{"formula": "trigonal LiReO₄", "sg": "P3₁21", "experimental value": "LiReO4 (P-1): volume = 14.47 Å³/atom (diffraction)", "xc": "r²SCAN", "cell volume per atom [A^3/atom]": 17.0}
{"formula": "K3P", "sg": "P63/mmc", "case": "start: r²SCAN", "xc": "G0W0 from r²SCAN", "G0W0-corrected r2SCAN minimum direct band gap [eV]": 1.16, "direct QP gap minus fundamental QP gap (G_0W_0 from r2SCAN) [eV]": 0.06}
{"formula": "orthorhombic Y₂Ga₃", "sg": "Immm", "xc": "GGA-PBE", "theoretical Eg [eV]": 0.00}
{"formula": "tetragonal Rb₃Ni₂AuF₉", "sg": "P4/mmm", "xc": "r²SCAN+U", "cell volume per atom [A^3/atom]": 15.1}
{"formula": "rhombohedral La₂Pd₉Zn₂Al₆", "sg": "R3̄m", "xc": "GGA-PBE", "theoretical Eg [eV]": 0.00}
{"formula": "monoclinic PbFe₂F₆", "sg": "C2/c", "xc": "r²SCAN+U", "cell volume per atom [A^3/atom]": 14.4}
{"formula": "tetragonal CaBeF₄", "sg": "I4₁/amd", "xc": "r²SCAN", "cell volume per atom [A^3/atom]": 12.0}
{"formula": "triclinic CsTlSn₂Se₆", "sg": "P1", "xc": "HSEsol", "theoretical minimum direct energy gap [eV]": 1.98, "D_calc [g/cm3]": 5.39, "formation energy with respect to competing phases [meV atom⁻¹]": 16}
{"formula": "double perovskite Sr₂NiIrO₆", "sg": "P2₁/c", "xc": "r²SCAN+U", "D_calc [g/cm3]": 7.12, "formation energy with respect to competing phases [meV atom⁻¹]": -40}
{"formula": "LiCuPt6O8", "sg": "Pmm2", "case": "no spin", "xc": "r²SCAN", "cell volume per atom [A^3/atom]": 11.5}
{"formula": "delafossite AgCrO₂", "sg": "R3̄m", "case": "start: HSE06", "experimental value": "band gap = 1.68 eV", "xc": "G0W0 from HSE06", "G₀W₀(HSE06) fundamental gap [eV]": 3.43, "smallest same-spin direct gap from G0W0 on top of HSE06 [eV]": 3.85, "CBM spin splitting ΔE_CBM (G₀W₀/HSE06) [eV]": 0.00, "valence band edge spin splitting (HSE06+G0W0) [eV]": 0.00}
{"formula": "hexagonal K₄Ra₂SnAs₄", "sg": "P6₁", "xc": "r²SCAN+rVV10", "theoretical Eg [eV]": 0.73}